First-principles data

compound, symmetry, theory, theoretical band gap [eV], expt.
InAl2P3, P3m1, r2SCANh, 2.06, -
LaPtSb, P63mc, HSE06, 0.00, -
AgO6Pb2Re, P-1, HSE06, 3.16, -
As2O5, C2/c, r²SCAN, 2.82, -
Be2CaSb2, P-3m1, HSE06, 0.75, -
Se2TlY, R-3m, HSE06, 1.80, -
Ge2Ir2Np, C2/m, r²SCAN, 0.00, -
Cl4CrV, C2/c, r2SCAN+U+rVV10, 1.47, -
RuTeTi, F-43m, r²SCAN, 1.02, -
S6SnTa2W, P6322, HSE06, 0.92, -
B4LuRu, Cmmm, GGA-PBE, 0.00, -
Ag2C12Se3Sr2, P1, HSE06, 0.00, -
HfOS, P213, GGA-PBE, 2.89, -
Eu3Lu3N4O2, P4/mmm, r²SCAN, 0.00, -
IrNbO6Sr2, C2/m, HSE06, 2.73, -
BaMgN2Zn, P-3m1, HSE06, 1.76, -
AgSe2Y, P212121, HSE06, 2.05, -
MgBe3Se4, I-42m, r2SCANh, 3.68, -
BiNbO4, P-1, DD-r2SCANH with spin-orbit coupling, 4.14, "optical gap 3.36 eV (at an unstated temperature, by diffuse reflectance, on a polycrystal)"
Au5CsRb4, I4/m, GGA-PBE, 2.28, -
O4TiV, Pca21, r2SCAN+U, 0.74, -
alpha-NaO3V, C2/c, HSE06, 4.87, "band gap 3.1 eV (powder, 295 K, diffuse reflectance)"
BeCO3, P3121, HSE06, 8.11, -
Na2HgSn, P63/mmc, r²SCAN, 0.00, -